First-principles data

HSEsol run on Ba₆Sn₂NI [P2₁/c, No. 14] finished: calculated band gap = 0.89 eV
r2SCAN meta-GGA run on In₅O₂ (indium oxide) [P-3m1, No. 164] finished: calculated band gap = 0.00 eV
HSE06 hybrid DFT run on KAuS (potassium gold sulfide) [Pnma, No. 62] finished: calculated band gap = 2.93 eV
DD-r²SCANH with spin-orbit coupling run on KNbS₂ (potassium niobium sulfide) [P6₃/mmc, No. 194] finished: calculated band gap = 1.36 eV
HSEsol run on WO₃ (tungsten oxide) [Aea2, No. 41] finished: calculated band gap = 3.11 eV [experiment: WO3 (P21/c): band gap = 2.8 eV (approximate)]
HSE06 hybrid DFT run on OsBeGe [P3112] finished: calculated band gap = 0.82 eV
HSE06 hybrid DFT run on SrLaAlO₄ (strontium lanthanum aluminum oxide) [I4mm, No. 107] finished: calculated band gap = 4.60 eV
HSE06 hybrid DFT run on Li₂TaNbO₄ (lithium tantalum niobium oxide) [P-6m2, No. 187] finished: calculated band gap = 2.24 eV
HSE06 hybrid DFT run on Cs₄Mg₃Br₄Cl₆ [Cmce, No. 64] finished: calculated band gap = 5.62 eV
r²SCAN+U run on Ti₃WO₈ (titanium tungsten oxide) [P2/m, No. 10] finished: calculated band gap = 0.84 eV
HSE06 hybrid DFT run on LuS₂ (lutetium sulfide) [C2/m, No. 12] finished: calculated band gap = 2.20 eV
DD-r²SCANH with spin-orbit coupling run on Ca₂CrRe₂O₁₂ (calcium chromium rhenium oxide) [Pba2, No. 32] finished: calculated band gap = 5.46 eV
HSE06 hybrid DFT run on BeB2N2 [P3m1] finished: calculated band gap = 2.08 eV
HSE06 hybrid DFT run on NiGeSe [P2₁3, No. 198] finished: calculated band gap = 0.00 eV
HSE06 hybrid DFT run on Sn₁₆Te₇O₄₀ [P1, No. 1] finished: calculated band gap = 0.51 eV
HSE06 hybrid DFT run on CaTa₃ON₅ [Ama2, No. 40] finished: calculated band gap = 2.13 eV
r²SCAN+rVV10 run on MgIn2SnN4 [Pmn21] finished: calculated band gap = 0.85 eV
DD-RSH-CAM with spin-orbit coupling run on Hf(TeO3)2 [P21/c] finished: calculated band gap = 6.25 eV
an optimally tuned hybrid with spin-orbit coupling run on Ga2GeS [I-42d] finished: calculated band gap = 1.60 eV
r2SCAN meta-GGA run on intermetallic Sc₂RhIn [P4/mmm, No. 123] finished: calculated band gap = 0.00 eV
HSE06 hybrid DFT run on rutile PdO₂ finished: calculated band gap = 0.49 eV
r2SCAN meta-GGA run on HfSnO4 [P-421m] finished: calculated band gap = 3.35 eV
HSE06 hybrid DFT run on AsTe₂ [P-3m1, No. 164] finished: calculated band gap = 0.49 eV
HSE06 hybrid DFT run on Tl₂GeTe₃ [P2₁/c, No. 14] finished: calculated band gap = 0.64 eV
HSE06 hybrid DFT run on TlCuHfTe₃ (thallium copper hafnium telluride) [Cmcm, No. 63] finished: calculated band gap = 0.48 eV
TASK run on Zn2NCl [Pna21] finished: calculated band gap = 3.45 eV [experiment: band gap = 3.21 eV]
HSE06 hybrid DFT run on Cs2CdSiO4 [Pca21] finished: calculated band gap = 4.65 eV
r²SCAN+rVV10 run on Cs₄Te₂Se₃S [Pm, No. 6] finished: calculated band gap = 0.84 eV
HSE06 hybrid DFT run on ScRuSb (scandium ruthenium antimonide) [P4₂/mmc, No. 131] finished: calculated band gap = 0.00 eV
HSE06 hybrid DFT run on Al₂VSe₂S₂ [P-3m1, No. 164] finished: calculated band gap = 1.54 eV
r2SCAN meta-GGA run on Ca2Y3Zn2N5 [I4/mmm] finished: calculated band gap = 0.00 eV
G0W0@HSE06 with spin-orbit coupling run on SbAsTe3 [C2/m], start: HSE06 finished: calculated band gap = 0.46 eV